First-principles data

Calculations on Li8NbO6 (No. 2) with HSE06 yield a calculated minimum direct band gap of 2.02 eV.

Calculations on vanadium incorporated on the aluminum sublattice in Al4Sb3As (No. 215) with the study of a defect (r2SCAN+rVV10, against HSE06's band edges) yield an energy of formation of the defect with the Fermi energy at the gap centre, in the growth limit that favours it of 1.47 eV.

Calculations on the (11-20) Hg2In2S surface (No. 166) with r2SCAN+rVV10 yield a surface energy γ of 0.5 J/m^2.

With r2SCAN, we obtain for LiTi16C8As7 (P-6m2) a mean atomic volume of 13 A^3/atom.

Calculations on PdGa6 (No. 63) with r2SCAN yield a mass per unit volume of 7.09 g/cm^3, a decomposition energy (negative if stable) of 64 meV/atom, an E_coh of 3.15 eV/atom and an electronic density of states at the Fermi level N(EF) of 0.29 per eV per atom.

With RPBE, we obtain for ZrTiW4 (No. 216) a DFT (RPBE) adsorption energy for O* of -2.98 eV.

Calculations on ScInN2 (Pna21) with HSE06 yield a calculated minimum direct band gap of 3.38 eV, a calculated Eg (with SOC) of 3.09 eV, a mass per unit volume of 5.25 g/cm^3 and a decomposition energy (negative if stable) of 183 meV/atom.

Calculations on the (010) surface of Cu2CdSnSe3S (Cm) with r2SCAN (remark: on (010), next to Cu) yield a H2 dissociation barrier relative to the adsorbed molecule at the r2SCAN level of 0.81 eV, a r2SCAN activation energy for H2 dissociation from the gas phase of 0.727 eV and a r2SCAN transition-state energy for H2 dissociation of 0.73 eV.

Calculations on parakeldyshite (Na2ZrSi2O7) with r2SCAN yield a mean atomic volume of 12 A^3/atom. In experiments on it, the volume is 12.61 Å³/atom (diffraction).

Calculations on the (310) Pb2HfZrO6 surface (No. 8) with r2SCAN yield a surface energy γ of 1.1 J/m^2.

With r2SCAN, we obtain for Mn2Al (No. 139) a calculated band-gap energy of 0.0 eV.

With r2SCAN, we obtain for Ta5Pt (No. 12) a mass per unit volume of 17.44 g/cm^3, a decomposition energy (negative if stable) of 41 meV/atom, an E_coh of 7.88 eV/atom and an electronic density of states at the Fermi level N(EF) of 0.61 per eV per atom.

With the study of adsorption in BEEF-vdW (on RPBE's structures), we obtain for the (301) surface of Cu8Sn (I4/mmm) (slab: large) a BEEF-vdW error estimate for E_ads(H) of 0.09 eV.

Calculations on the (11-20) surface of Ti3MnCo4 (R-3m) (slab: large) with RPBE yield a DFT (RPBE) adsorption energy for Cl* of -1.96 eV, a DFT-RPBE OH adsorption energy of -1.49 eV and an E_ads(Cl) − E_ads(OH) (RPBE) of -0.47 eV.

Calculations on a neutral vacant tellurium site in arsenopyrite-type RuSbTe (Te-rich chemical potentials) with r2SCAN+rVV10 yield a defect formation energy of 4.0 eV.

With r2SCAN, we obtain for the (110) Ir5ZnGa4 surface (No. 123) a surface energy γ of 1.6 J/m^2.

Calculations on zinc in an interstitial position in Lu2Hf2O7 (No. 12) with the study of a defect (r2SCAN, against HSE06's band edges) yield an energy of formation of the defect with the Fermi energy at the gap centre, in the growth limit that favours it of 0.62 eV and an energy to form the interstitial from its elemental reservoir at a mid-gap Fermi level of 0.62 eV.

With r2SCAN, we obtain for MoOsZn4 (No. 216) a formation energy of 0.1 eV/atom.

Calculations on EuCu (No. 62) with r2SCAN+rVV10 yield a largest site-resolved magnetic moment of 6.85 μB, a saturation magnetisation μ_0M_s of 1.78 T, a magnitude of the spin polarization at the Fermi level of 29 % and an energy advantage of parallel spin alignment over the best alternative arrangement of 20 meV per magnetic atom.

With r2SCAN+rVV10, we obtain for BaSm2Te4 (No. 62) a mean atomic volume of 37 A^3/atom. Measurements on BaSm2Te4 (Pnma) find a volume of 36.07 Å³/atom (diffraction).

Calculations on Cd3Se2S (No. 9) with r2SCAN+rVV10 yield a B0 of 57 GPa.

Calculations on magnesium incorporated on the gallium sublattice in CaGa2S4 (No. 14) with the study of a defect (r2SCAN, against HSE06's band edges, with one trapped carrier's self-interaction removed) yield an energy of formation of the defect with the Fermi energy at the gap centre, in the growth limit that favours it of 0.30 eV.

Calculations on the (100) AcAs5 surface (No. 11) with RPBE yield a DFT (RPBE) adsorption energy for C* of 4.32 eV.

With r2SCAN+rVV10, we obtain for YRh2 (No. 194) a calculated band-gap energy of 0.0 eV.